Formula & Space group & System & Method & Remark & Result & measured \\
\hline
Ti5Nb2NiSi8 & Pm & +2% biaxial strain in the (001) plane & r2SCAN meta-GGA & - & N(E) within ~0.4 eV of E$_{F}$ 0.473 states/eV per atom; strain energy E$_{s}$ 8.427 meV atom⁻¹; mean in-plane normal stress in the tension-positive convention 4.625 GPa & - \\
W2MoS4Se2 & - & sheet, +4% biaxial strain in its plane & GFN1-xTB (tight binding) & - & direction-averaged hole mass m$_{h}$ (harmonic mean) 0.951 m₀; strain energy E$_{s}$ 34.70 meV atom⁻¹; avg. in-plane σ$_{2D}$ (tension > 0) 4.230 N/m & - \\
NiTa2 & Fm-3m & -1.6% uniaxial strain along [001] & DFT (PBEsol) & - & N(E) within ~0.2 eV of E$_{F}$ 1.205 states/eV per atom; strain energy E$_{s}$ 1.997 meV atom⁻¹; applied uniaxial stress (σ > 0 for tension) -2.559 GPa & - \\
orthorhombic antimony sulfoiodide & Pnma & +1% isotropic strain within the (001) plane & MACE-MPA-0+D3(BJ) (machine-learned potential) & - & volume per atom 30.1 Å3/atom & unstrained SbSI (Pnma): volume = 29.73 Å³/atom (diffraction) \\
ZrTi3O8 & Pmmm & - & GFN1-xTB (tight binding) & - & volume per atom 9.9 Å3/atom & - \\
monoclinic SnMgGe$_{2}$N$_{4}$ & Cm & under 10 GPa pressure & DFT (PBEsol) & - & volume per atom 12.3 Å3/atom & - \\
Cs2BaSnI6 & P4/m & +0.5% biaxial strain in the (001) plane & PET-MAD-S 1.6 (machine-learned potential) & - & strain energy E$_{s}$ 0.220 meV atom⁻¹; mean in-plane normal stress in the tension-positive convention 0.136 GPa & - \\
hexagonal CdNaP & P6$_{3}$mc & - & r2SCAN meta-GGA & - & volume per atom 25.3 Å3/atom & - \\
trigonal Zn$_{2}$Hg$_{3}$CdO$_{6}$ & P3m1 & under 9 GPa pressure & PET-MAD-S 1.6 (machine-learned potential) & - & volume per atom 13.9 Å3/atom & - \\
tetragonal Ti$_{2}$PbBaO$_{6}$ & P4/mmm & - & DFT (PBEsol) & - & density ρ 7.242 g/cc; average distance from each atom to its closest neighbor 2.130 Å; lattice parameter along the a axis 3.949 Å; c 7.886 Å; mean Pb-site bond distance (CN = 12) 2.780 Å & - \\
tetragonal NiAg & P4/mmm & uniaxial strain ε = +2.4% along [001] & LDA (VWN) & - & net magnetic moment μ 0.12 Bohr magnetons per atom & - \\
AgCuCr2O4 & C2/m & - & PBE+rVV10L+U & doubtful & CBM effective mass 0.74 m₀ & - \\
monoclinic AlGa$_{3}$P$_{4}$ & Cm & +3% isotropic strain within the (001) plane & WC & - & CBM effective mass 0.16 m₀ & - \\
tetragonal SnSi$_{4}$C$_{5}$ & I$\bar{4}$m2 & [100]–[001] shear strain: +3.6% & DFT (PBE) & doubtful & direction-averaged hole mass m$_{h}$ (harmonic mean) 0.633 m₀ & - \\
tetragonal AlGaSc$_{2}$N$_{4}$ & P4/mmm & - & DFT (PBEsol) & doubtful & lowest q = 0 optical phonon frequency ν$_{opt}$ (minus sign if imaginary) 115.3 1/cm; ε$_{∞}$ (isotropic average) 11.63; long-wavelength refractive index n$_{∞}$ averaged over polarisation directions 3.410 & - \\
2H-silicon carbide & P6$_{3}$mc & under biaxial strain of +3% in the (0001) plane, other dimensions fixed & HSE06 hybrid DFT & - & calculated smallest direct gap 4.707 eV & unstrained SiC (cubic, F-43m): smallest direct gap = 6.0 eV (300 K) \\
WFeBa$_{2}$O$_{6}$ double perovskite & Fm$\bar{3}$m & +1% isotropic strain within the (001) plane & DFT (PBE) & - & calculated band gap 0.00 eV & - \\
trigonal Mg$_{2}$SrCO & P3m1 & -0.8% isotropic strain within the (10$\bar{1}$0) plane & DFT (PBEsol) & - & strain energy E$_{s}$ 0.910 meV atom⁻¹; mean in-plane normal stress in the tension-positive convention -1.129 GPa & - \\
Sr5VCr4O14 & P-3m1 & - & PBE+U & - & largest local spin magnetic moment μ$_{spin}$ 2.840 μ_B & - \\
rhombohedral Co$_{9}$WTa$_{2}$ & R3m & uniaxial strain ε = +0.75% along [0001] & MACE-MPA-0 (machine-learned potential) & - & volume per atom 12.0 Å3/atom & - \\
tetragonal TiSi$_{2}$C$_{3}$ & I$\bar{4}$m2 & -1% isotropic strain within the (001) plane & DFT (PBE) & without LO-TO splitting & highest-frequency Γ mode without LO–TO splitting 823 1/cm & - \\
orthorhombic GeSi$_{2}$O$_{6}$ & C222 & uniaxial strain ε = +1% along [001] & DFT (PBEsol) & - & CBM effective mass 0.54 m₀ & - \\
Sn2PtS5Se & Cm & +3% biaxial strain in the (100) plane & SevenNet-0+D3(BJ) (machine-learned potential) & - & strain energy E$_{s}$ 7.439 meV atom⁻¹; mean in-plane normal stress in the tension-positive convention 1.735 GPa & - \\
GaCuAsCl & - & 2D form & DFT (PBE) & - & N(E) within ~0.2 eV of E$_{F}$ 0.508 states/eV per atom & - \\
fcc gold & - & - & DFT (PBEsol) & - & elastic stiffness coefficient c$_{44}$ 38.09 GPa; Poisson's ratio (Voigt–Reuss–Hill average) 0.429; longitudinal wave velocity of the polycrystalline aggregate 3.315 km/s; polycrystalline transverse sound velocity 1.166 km/s; Debye temperature derived from elastic moduli 152.6 K & C44 = 42 GPa (fcc, 298 K), Poisson's ratio = 0.42 (hard drawn), longitudinal speed of sound = 3.24 km/s (approximate), transverse speed of sound = 1.19 km/s (polycrystal), Debye temperature = 178 K (fcc, 298 K, calorimetric) \\
3R-indium monoselenide & - & - & PBE+D3(BJ) & without LO-TO splitting & highest-frequency Γ mode without LO–TO splitting 222 1/cm & highest zone-centre phonon = 227 cm⁻¹ (gamma (layered), Raman) \\
tetragonal AgIn$_{2}$Sr & P4/mmm & uniaxial strain ε = -1.5% along [100] & DFT (PBEsol) & without LO-TO splitting & highest-frequency Γ mode without LO–TO splitting 138 1/cm & - \\
tetragonal TiLaO$_{2}$Te & P4/mmm & - & DFT (PBE) & - & density ρ 6.081 g/cc; average distance from each atom to its closest neighbor 2.389 Å; lattice parameter along the a axis 4.191 Å; c 5.384 Å; mean Te-site bond distance (CN = 2) 2.692 Å & - \\
novgorodovaite (CaCH$_{2}$O$_{3}$Cl) & - & +2% isotropic strain within the (001) plane & PET-MAD-S 1.6 (machine-learned potential) & - & volume per atom 12.2 Å3/atom & unstrained CaCH2O3Cl (C2/m): volume = 11.88 Å³/atom (diffraction) \\
tetragonal NiCoMn$_{2}$ & P4/mmm & - & DFT (PBE) & - & volume per atom 12.1 Å3/atom & - \\
In3GaSe3S & - & sheet, +1.2% biaxial strain in its plane & HSE06@PBE & doubtful & ionization potential 6.30 eV & - \\
monoclinic Zn$_{5}$Mg$_{3}$O$_{8}$ & Pm & - & DFT (PBE) & - & E$_{f}$ -1.88 eV/atom & - \\